Computed values

1. monoclinic Hf2SnSe6 (space group C2/m, No. 12), 2D slab, 1 ML: optB86b-vdW VBM depth below vacuum 5.92 eV
2. monoclinic MgZnSi2O6(001) surface (space group C2/c, No. 15), slab thickness = 5.0 Å: DFT (PBEsol) VBM depth below vacuum 5.99 eV
3. rhombohedral Sn4GeTe5(11-20) surface (space group R-3m, No. 166), slab thickness = 4.4 Å: DFT (PBEsol) VBM depth below vacuum 4.43 eV
4. monoclinic La4N2O3(010) surface (space group C2/m, No. 12), slab thickness = 5.5 Å: EV93 VBM depth below vacuum 2.51 eV
5. monoclinic Hf3Zr2Se10 (space group C2/m, No. 12), 2D slab, 1 ML: HSE06+D3 VBM depth below vacuum 6.12 eV
6. orthorhombic Zr2S3Se (space group Pmn21, No. 31), 2D slab, 1 ML: r²SCAN+D3(BJ) VBM depth below vacuum 6.46 eV [lab value: ZrS1.5Se0.5 (alloy, P-3m1): ionisation energy 6.74 eV ((001) face, photoemission threshold)]
7. monoclinic Pb3SnS4(010) surface (space group C2/m, No. 12), slab thickness = 4.1 Å: r²SCAN+SOC VBM depth below vacuum 4.99 eV
8. double perovskite Ca2CoTeO6(010) surface, slab thickness = 11.2 Å: r²SCAN+rVV10 VBM depth below vacuum 5.54 eV